{"compound": "cuprous chloride (CuCl)", "space_group": "I41/amd", "method": "PBEsol", "volume [Å³ per atom]": 20.2, "lab value": "CuCl (P63mc): volume = 21.25 Å³/atom (diffraction)"}
{"compound": "Zr4C3N", "space_group": "R-3m", "method": "PBEsol", "volume [Å³ per atom]": 12.5}